{"formula": "C15 Ir₂La", "xc": "PET-OMATPES (a learned potential that was trained on r2SCAN), at its own relaxed structure and not DFT's", "average volume per atom [Å^3/atom]": 19.1, "experiment": "volume = 18.92 Å³/atom (diffraction)"}
{"formula": "Be₄B", "sg": "P4/nmm, no. 129", "xc": "optB86b-vdW", "average volume per atom [Å^3/atom]": 7.8, "experiment": "volume = 8.00 Å³/atom (diffraction)"}
{"formula": "ZnBr₂", "sg": "I4₁/acd, no. 142", "xc": "revPBE", "remark": "it relaxed far from the starting structure", "average volume per atom [Å^3/atom]": 42.9, "experiment": "volume = 29.42 Å³/atom (diffraction)"}
{"formula": "paraelectric RbH₂PO₄", "sg": "I4̄2d, no. 122", "xc": "optB88-vdW", "average volume per atom [Å^3/atom]": 12.9, "experiment": "RbH2PO4 (Fdd2): volume = 13.04 Å³/atom (diffraction)"}